{"formula": "Cs2NiCoO4", "sg": "C2", "xc": "r2SCAN+U", "highest magnetic moment on any atom [μB]": 2.89, "net magnetization [T]": 0.00, "energy of the lowest non-ferromagnetic order relative to the ferromagnetic state [meV per magnetic atom]": -182}
{"formula": "KNiO2", "sg": "P-1", "xc": "r2SCAN", "highest magnetic moment on any atom [μB]": 0.73, "net magnetization [T]": 0.00, "energy of the lowest non-ferromagnetic order relative to the ferromagnetic state [meV per magnetic atom]": -16}
{"formula": "FeMoO4", "sg": "Cmmm", "xc": "r2SCAN+U", "highest magnetic moment on any atom [μB]": 3.98, "net magnetization [T]": 0.00, "energy of the lowest non-ferromagnetic order relative to the ferromagnetic state [meV per magnetic atom]": -80}
{"formula": "Cr2Si4O11", "sg": "C2/m", "xc": "r2SCAN+U+rVV10", "highest magnetic moment on any atom [μB]": 2.14, "net magnetization [T]": 0.00, "energy of the lowest non-ferromagnetic order relative to the ferromagnetic state [meV per magnetic atom]": -202}
{"formula": "CrRuO4", "sg": "C2/m", "xc": "r2SCAN+U", "highest magnetic moment on any atom [μB]": 2.07, "net magnetization [T]": 0.07, "magnitude of the spin polarization at the Fermi level [%]": 25}
{"formula": "Li3FeN2", "sg": "Ibam", "xc": "HSE06", "highest magnetic moment on any atom [μB]": 3.38, "net magnetization [T]": 0.00}
{"formula": "CsV3TeSe2", "sg": "P21/m", "xc": "r2SCAN+D4", "highest magnetic moment on any atom [μB]": 1.73, "net magnetization [T]": 0.14, "magnitude of the spin polarization at the Fermi level [%]": 2}
{"formula": "Cr2Mn3H5", "sg": "P-3m1", "xc": "r2SCAN", "highest magnetic moment on any atom [μB]": 2.96, "net magnetization [T]": 0.00, "magnitude of the spin polarization at the Fermi level [%]": 0.00}
{"formula": "Li5Fe2N4", "sg": "I222", "xc": "r2SCAN", "highest magnetic moment on any atom [μB]": 2.91, "net magnetization [T]": 0.00}
{"formula": "Ba8Mo8O23", "sg": "I4/mmm", "xc": "r2SCAN", "highest magnetic moment on any atom [μB]": 0.91, "net magnetization [T]": 0.01, "magnitude of the spin polarization at the Fermi level [%]": 60}
{"formula": "LiFe4N4", "sg": "P-4", "xc": "r2SCAN", "highest magnetic moment on any atom [μB]": 3.00, "net magnetization [T]": 0.00, "magnitude of the spin polarization at the Fermi level [%]": 0.00, "energy of the lowest non-ferromagnetic order relative to the ferromagnetic state [meV per magnetic atom]": -373}
{"formula": "Mn3CuPo4", "sg": "P4/nmm", "xc": "r2SCAN", "highest magnetic moment on any atom [μB]": 4.26, "net magnetization [T]": 0.00, "magnitude of the spin polarization at the Fermi level [%]": 0.00, "energy of the lowest non-ferromagnetic order relative to the ferromagnetic state [meV per magnetic atom]": -321}
{"formula": "Bi2Ni2S5", "sg": "P-3", "xc": "r2SCAN+rVV10", "remark": "the magnetic order is undecided", "highest magnetic moment on any atom [μB]": 1.37, "net magnetization [T]": 0.03}
{"formula": "ScCoIn2", "sg": "Fm-3m", "xc": "r2SCAN", "highest magnetic moment on any atom [μB]": 1.66, "net magnetization [T]": 0.00, "magnitude of the spin polarization at the Fermi level [%]": 0.00, "energy of the lowest non-ferromagnetic order relative to the ferromagnetic state [meV per magnetic atom]": -103}
{"formula": "Ca2TiVN4", "sg": "R-3m", "xc": "r2SCAN", "remark": "the magnetic order is undecided", "highest magnetic moment on any atom [μB]": 0.88, "net magnetization [T]": 0.00, "magnitude of the spin polarization at the Fermi level [%]": 0.00, "energy of the lowest non-ferromagnetic order relative to the ferromagnetic state [meV per magnetic atom]": -2}
{"formula": "BiMnO3", "sg": "P63cm", "xc": "r2SCAN+rVV10", "remark": "the magnetic order is undecided", "highest magnetic moment on any atom [μB]": 3.18, "net magnetization [T]": 0.23, "energy of the lowest non-ferromagnetic order relative to the ferromagnetic state [meV per magnetic atom]": -32, "observed": "BiMnO3 (monoclinic perovskite, C2): ordered moment = 3.2 μB (for Mn, 20 K, neutron powder diffraction); BiMnO3 (perovskite): saturation moment per atom = 0.72 μB"}
{"formula": "Mn3Fe4Pd", "sg": "P4mm", "xc": "r2SCAN", "highest magnetic moment on any atom [μB]": 3.80, "net magnetization [T]": 0.00, "magnitude of the spin polarization at the Fermi level [%]": 0.00, "energy of the lowest non-ferromagnetic order relative to the ferromagnetic state [meV per magnetic atom]": -34}
{"formula": "V3MnB8", "sg": "P6/mmm", "xc": "r2SCAN", "highest magnetic moment on any atom [μB]": 2.94, "net magnetization [T]": 0.00, "magnitude of the spin polarization at the Fermi level [%]": 0.00, "energy of the lowest non-ferromagnetic order relative to the ferromagnetic state [meV per magnetic atom]": -63}
{"formula": "ordered FeSn0.5Ge0.5", "sg": "P4/nmm", "xc": "r2SCAN", "remark": "the magnetic order is undecided", "highest magnetic moment on any atom [μB]": 2.80, "net magnetization [T]": 0.00, "magnitude of the spin polarization at the Fermi level [%]": 0.00, "energy of the lowest non-ferromagnetic order relative to the ferromagnetic state [meV per magnetic atom]": 0.0}
{"formula": "PdTiO2", "sg": "P-3m1", "xc": "r2SCAN+U", "remark": "the magnetic order is undecided", "highest magnetic moment on any atom [μB]": 0.50, "net magnetization [T]": 0.10, "magnitude of the spin polarization at the Fermi level [%]": 80, "energy of the lowest non-ferromagnetic order relative to the ferromagnetic state [meV per magnetic atom]": 0.0}
{"formula": "β-MnO2", "xc": "r2SCAN", "highest magnetic moment on any atom [μB]": 2.39, "net magnetization [T]": 0.00, "energy of the lowest non-ferromagnetic order relative to the ferromagnetic state [meV per magnetic atom]": -59, "observed": "ordered moment = 2.34 μB (rutile, for Mn, neutron scattering)"}
{"formula": "La2NiInO6", "sg": "P-1", "xc": "r2SCAN+U", "remark": "the magnetic order is undecided", "highest magnetic moment on any atom [μB]": 1.21, "net magnetization [T]": 0.09, "energy of the lowest non-ferromagnetic order relative to the ferromagnetic state [meV per magnetic atom]": 0.0}
{"formula": "TiRu2O7", "sg": "Pnna", "xc": "r2SCAN+rVV10", "highest magnetic moment on any atom [μB]": 1.02, "net magnetization [T]": 0.00, "energy of the lowest non-ferromagnetic order relative to the ferromagnetic state [meV per magnetic atom]": -137}
{"formula": "ScIrO4", "sg": "I41md", "xc": "r2SCAN", "highest magnetic moment on any atom [μB]": 0.53, "net magnetization [T]": 0.00, "energy of the lowest non-ferromagnetic order relative to the ferromagnetic state [meV per magnetic atom]": -32}
{"formula": "CuZn3Ti4N8", "sg": "P1", "xc": "r2SCAN", "highest magnetic moment on any atom [μB]": 0.41, "net magnetization [T]": 0.00, "energy of the lowest non-ferromagnetic order relative to the ferromagnetic state [meV per magnetic atom]": -39}
{"formula": "NiFeHTeO6", "sg": "P21", "xc": "r2SCAN+U", "highest magnetic moment on any atom [μB]": 4.01, "net magnetization [T]": 0.00, "energy of the lowest non-ferromagnetic order relative to the ferromagnetic state [meV per magnetic atom]": -42.1}
{"formula": "CuZnCoFeS4", "sg": "Pc", "xc": "r2SCAN+rVV10", "highest magnetic moment on any atom [μB]": 3.47, "net magnetization [T]": 0.16, "energy of the lowest non-ferromagnetic order relative to the ferromagnetic state [meV per magnetic atom]": -259}
{"formula": "HfVO4", "sg": "C2/m", "xc": "r2SCAN+U", "remark": "the magnetic order is undecided", "highest magnetic moment on any atom [μB]": 0.74, "net magnetization [T]": 0.15, "energy of the lowest non-ferromagnetic order relative to the ferromagnetic state [meV per magnetic atom]": 0.0}
{"formula": "TiTa7Fe4Ir6Sn8", "sg": "R3m", "xc": "r2SCAN", "highest magnetic moment on any atom [μB]": 2.22, "net magnetization [T]": 0.00, "magnitude of the spin polarization at the Fermi level [%]": 0.00, "energy of the lowest non-ferromagnetic order relative to the ferromagnetic state [meV per magnetic atom]": -87}
{"formula": "La3Nb2Ge2", "sg": "Pbcm", "xc": "r2SCAN", "highest magnetic moment on any atom [μB]": 0.71, "net magnetization [T]": 0.00, "magnitude of the spin polarization at the Fermi level [%]": 0.00, "energy of the lowest non-ferromagnetic order relative to the ferromagnetic state [meV per magnetic atom]": -13}
{"formula": "NiIr2O5", "sg": "Pnma", "xc": "r2SCAN+U", "highest magnetic moment on any atom [μB]": 1.58, "net magnetization [T]": 0.00, "magnitude of the spin polarization at the Fermi level [%]": 0.00, "energy of the lowest non-ferromagnetic order relative to the ferromagnetic state [meV per magnetic atom]": -6.1}
{"formula": "HgGeMoBr6", "sg": "P-1", "xc": "r2SCAN+rVV10", "highest magnetic moment on any atom [μB]": 1.89, "net magnetization [T]": 0.00, "energy of the lowest non-ferromagnetic order relative to the ferromagnetic state [meV per magnetic atom]": -124}